LDA run on FeSe (space group P63/mmc) finished: magnetization M = 0.9 μB/atom
r2SCAN run on Cu2AgF4 (space group Cmmm) finished: magnetization M = 0.1 μB/atom
PBE run on MnZnTi2O6 (space group R3) finished: magnetization M = 0.5 μB/atom
r2SCAN run on La3TiAl2O9 (space group Cmmm) finished: magnetization M = 0.1 μB/atom
PBE run on Ca2MgCo9 (space group R3m) finished: magnetization M = 1.1 μB/atom
LDA run on TiVFe2 (space group P4/mmm), +1.2% uniaxial strain along [001] finished: magnetization M = 0.1 μB/atom
LDA run on FeCoNi (space group P3m1) finished: magnetization M = 1.5 μB/atom [expt.: Fe0.333Co0.333Ni0.333 (alloy, Fm-3m): saturation moment per atom 1.702 μB (5 K, SQUID magnetometry)]
PBEsol run on Fe2CoNi (space group Pmmm), +2% biaxial strain in the (100) plane finished: magnetization M = 1.8 μB/atom
TPSS run on VO2 (space group I4/mmm), spins ferromagnetic finished: magnetization M = 0.3 μB/atom
PBEsol run on FeCl2 (space group R-3m), -0.75% biaxial strain in the (0001) plane finished: magnetization M = 1.3 μB/atom [expt.: unstrained FeCl2 (R-3m): saturation moment per atom 1.467 μB (single crystal, in a saturating field, 4.2 K, saturation magnetisation above the metamagnetic transition)]
revTPSS run on TiCrN2 (space group P4/mmm) finished: magnetization M = 0.6 μB/atom
r2SCAN run on Y3Ni13B2 (space group P6/mmm), at 4.5 GPa finished: magnetization M = 0.1 μB/atom [expt.: Y3Ni13B2 (phase not stated) at ambient pressure: saturation moment per atom 0.0139 μB (5 K, in 5 T, weak ferromagnetism)]
PBEsol run on GdN (space group Fm-3m), -4.5% biaxial strain in the (001) plane finished: magnetization M = 3.5 μB/atom [expt.: unstrained GdN (Fm-3m): saturation moment per atom 3.3 μB (0 K)]
PBE run on V3InO6 (space group R3), on the lattice of V3GaO6 finished: magnetization M = 0.2 μB/atom
PBE+U run on Gd2Fe3Si6 (space group Cmmm) finished: magnetization M = 1.1 μB/atom
r2SCAN+rVV10 run on SrFeCO2 (space group P4/mmm), +0.75% uniaxial strain along [001] finished: magnetization M = 0.4 μB/atom
r2SCAN run on Nb3VO8 (space group Cmmm), +2.4% uniaxial strain along [001], other dimensions held finished: magnetization M = 0.3 μB/atom
WC run on ThCr2Si2-type LaCo2P2 (space group I4/mmm), spins ferromagnetic finished: magnetization M = 0.2 μB/atom [expt.: LaCo2P2 (tetragonal, I4/mmm): saturation moment per atom 0.156 μB (magnetic measurement)]
PBEsol run on GdScO3 (space group P3m1) finished: magnetization M = 1.4 μB/atom
LDA run on Co4NiIrCu2 (space group P2/m) finished: magnetization M = 0.8 μB/atom
revPBE run on Mn3Pd (space group P-6m2) (remark: doubtful) finished: magnetization M = 0.4 μB/atom
PBE run on NbV3O8 (space group Cmmm), +2.25% shear strain between [001] and [010] finished: magnetization M = 0.3 μB/atom
PBE run on NaCoO2 (space group C2/m) finished: magnetization M = 0.5 μB/atom
PW91 run on W5Co (space group Cmmm), at 7.5 GPa finished: magnetization M = 0.3 μB/atom
LDA run on Ti3VO8 (space group P-4m2), -1.5% uniaxial strain along [001] finished: magnetization M = 0.1 μB/atom
PBE+U run on K2Ag4Fe2O5 (space group P21/c) finished: magnetization M = 0.0 μB/atom
r2SCAN run on rock-salt FeO, +4.5% uniaxial strain along [111] finished: magnetization M = 2.0 μB/atom
r2SCAN run on SrFe2ZrO6 (space group P4/mmm), at 9 GPa finished: magnetization M = 0.2 μB/atom
LDA run on NbMo2ReS8 (space group P3m1), +3% biaxial strain in the (0001) plane finished: magnetization M = 0.0 μB/atom
PBE run on MgNi3O4 (space group R-3m) finished: magnetization M = 0.0 μB/atom
PBE run on K2AgFeF6 (space group Fm-3m), -2% uniaxial strain along [111] (remark: not the ground state) finished: magnetization M = 0.5 μB/atom
r2SCAN run on Cs2NaNi3F12 (space group C2/m) finished: magnetization M = 0.1 μB/atom